First-principles data

A 2D slab of HfSTe (both in-plane lattice constants changed by +1.5%) was studied in PBE, where its wavenumber of the lowest-lying optical phonon at the Brillouin zone centre (negative if imaginary) equals 75.32 cm^-1. Sn5STe4 (space group I4/mmm, No. 139) was studied in PET-OMAD-S (machine-learned potential), where its wavenumber of the lowest-lying optical phonon at the Brillouin zone centre (negative if imaginary) equals -99.31 cm^-1. TaSi (space group Cmmm, No. 65) was studied in PBEsol, where its wavenumber of the lowest-lying optical phonon at the Brillouin zone centre (negative if imaginary) equals -92.80 cm^-1. Within PET-OMat-S (machine-learned potential), Mo3Co2Ni (space group Cmmm) is found to have a wavenumber of the lowest-lying optical phonon at the Brillouin zone centre (negative if imaginary) of 146.9 cm^-1. Measurements on HfO2 (phase not stated) find an electronic permittivity of 4 (from refractive index squared). Within PBEsol, anatase HfO2 (space group I41/amd) is found to have a wavenumber of the lowest-lying optical phonon at the Brillouin zone centre (negative if imaginary) of 116.5 cm^-1 and an average ε∞ of 4.140. Within MACE-MPA-0+D3(BJ) (machine-learned potential), InGaP2 (space group P3m1) is found to have a wavenumber of the lowest-lying optical phonon at the Brillouin zone centre (negative if imaginary) of 67.14 cm^-1. Within CHGNet 0.3.0 (machine-learned potential), δ-tungsten mononitride is found to have a wavenumber of the lowest-lying optical phonon at the Brillouin zone centre (negative if imaginary) of 227.5 cm^-1. InP (indium phosphide) (+2.4% shear deformation between [110] and [001]) was studied in PET-OMAD-S (machine-learned potential), where its wavenumber of the lowest-lying optical phonon at the Brillouin zone centre (negative if imaginary) equals 293.5 cm^-1. TaRuCoAl (space group P4mm) (+1.5% biaxial strain in the (001) plane) was studied in PBE, where its wavenumber of the lowest-lying optical phonon at the Brillouin zone centre (negative if imaginary) equals 130.4 cm^-1. Measurements on unstrained KNbO3 (Amm2) find a refractive index of 2.3 and a size of the birefringence of 0.1478 (single crystal). Measurements on unstrained KNbO3 (Pm-3m) find an electronic permittivity of 4.69. Within PBEsol, cubic potassium niobate (uniaxial [111] strain of +2.4%, laterally clamped) is found to have a wavenumber of the lowest-lying optical phonon at the Brillouin zone centre (negative if imaginary) of -232.1 cm^-1, an average ε∞ of 6.583, an isotropically averaged refractive index n(λ → ∞) of 2.566 and a signed birefringence (nε − nω) of 0.012. MgZnPI (space group P3m1) (+1.6% biaxial strain in the (0001) plane, other dimensions held) was studied in AM05, where its wavenumber of the lowest-lying optical phonon at the Brillouin zone centre (negative if imaginary) equals 51.82 cm^-1. Within LDA, ScGa2AlO6 (space group Cm) is found to have a wavenumber of the lowest-lying optical phonon at the Brillouin zone centre (negative if imaginary) of 107.3 cm^-1. Within PBEsol+D3(BJ), LiBeAs (space group P4/nmm) (+2.25% biaxial strain in the (110) plane, other dimensions held) is found to have a wavenumber of the lowest-lying optical phonon at the Brillouin zone centre (negative if imaginary) of 110.1 cm^-1. Within PET-MAD-S 1.6 (machine-learned potential), Cd8SSe3Te4 (space group C2/m, No. 12) is found to have a wavenumber of the lowest-lying optical phonon at the Brillouin zone centre (negative if imaginary) of 15.45 cm^-1. Within SevenNet-0 (machine-learned potential), MnTe (manganese telluride) (space group P6_3/mmc, No. 194) (remark: doubtful: it relaxed to a cell whose proportions differ from the given one's by over 8%) is found to have a wavenumber of the lowest-lying optical phonon at the Brillouin zone centre (negative if imaginary) of 80.40 cm^-1. A 2D slab of C (carbon) (uniaxially strained in-plane by +2%, normal to a shortest lattice vector) was studied in non-SCC DFTB+LJ (tight binding), where its wavenumber of the lowest-lying optical phonon at the Brillouin zone centre (negative if imaginary) equals 839.9 cm^-1. Within PBE, GeSi5 (space group Pmma, No. 51) (under an applied pressure of 1.5 GPa) is found to have a wavenumber of the lowest-lying optical phonon at the Brillouin zone centre (negative if imaginary) of 81.68 cm^-1. Within EAM (force field), AlCuAg2 (space group P4/mmm, No. 123) (under an applied pressure of 8 GPa) is found to have a wavenumber of the lowest-lying optical phonon at the Brillouin zone centre (negative if imaginary) of 120.1 cm^-1. ZnCdO2 (space group P3m1, No. 156) was studied in PBEsol, where its wavenumber of the lowest-lying optical phonon at the Brillouin zone centre (negative if imaginary) equals 62.60 cm^-1. A sheet of TaWS4 was studied in PBE, where its wavenumber of the lowest-lying optical phonon at the Brillouin zone centre (negative if imaginary) equals 115.5 cm^-1. Within PBEsol, zinc-blende mercury selenide (space group F-43m, No. 216) (biaxial ε∥ = +4.5%, (001) plane) is found to have a wavenumber of the lowest-lying optical phonon at the Brillouin zone centre (negative if imaginary) of 107.5 cm^-1. Th3Ge2 (space group P4/mbm, No. 127) (biaxial ε∥ = -2.25%, (001) plane) was studied in PET-OMat-S (machine-learned potential), where its wavenumber of the lowest-lying optical phonon at the Brillouin zone centre (negative if imaginary) equals 56.85 cm^-1. Within PET-OMAD-S (machine-learned potential), InScYN3 (space group I4mm, No. 107) (biaxial ε∥ = -1%, (100) plane) is found to have a wavenumber of the lowest-lying optical phonon at the Brillouin zone centre (negative if imaginary) of 113.4 cm^-1. ZrWS4 (space group P-6m2, No. 187) was studied in GFN1-xTB (tight binding) (remark: doubtful: it relaxed to a cell whose proportions differ from the given one's by over 8%), where its wavenumber of the lowest-lying optical phonon at the Brillouin zone centre (negative if imaginary) equals 24.22 cm^-1.